Computed values

[DFT (PBE)] fcc cobalt: C12 = 171.1 GPa, C44 = 143.1 GPa, largest local magnetic moment (spin contribution) = 1.680 Bohr magnetons, Poisson's ratio from the Hill-averaged bulk and shear moduli = 0.293, longitudinal acoustic velocity (polycrystalline average) = 6.207 km s⁻¹, vt (polycrystal) = 3.357 km s⁻¹; vs experimental value: C12 = 160 GPa (298 K), C44 = 92 GPa (298 K), Poisson's ratio = 0.337 (β (fcc), 298 K); Co (P63/mmc): transverse speed of sound = 3000 m/s, or 3 km/s; Co (cubic close-packed (fcc), nanocrystalline, Fm-3m): ordered moment = 1.8 μB (film, 21.6 nm, for Co, 300 K, SQUID magnetometry); Co (hcp, P63/mmc): longitudinal speed of sound = 5798 m/s (polycrystal)
[SCAN] Ni (nickel): C12 = 205.8 GPa, C44 = 178.2 GPa, largest local magnetic moment (spin contribution) = 0.769 Bohr magnetons, Poisson's ratio from the Hill-averaged bulk and shear moduli = 0.291, longitudinal acoustic velocity (polycrystalline average) = 6.646 km s⁻¹, vt (polycrystal) = 3.609 km s⁻¹; vs experimental value: C12 = 154.9 GPa (fcc, 298 K), C44 = 118.5 GPa (298 K), ordered moment = 0.62 μB (for Ni, neutron scattering), Poisson's ratio = 0.31 (293 K), longitudinal speed of sound = 5630 m/s (from measured elastic properties), transverse speed of sound = 2.96 km/s (polycrystal, 293 K)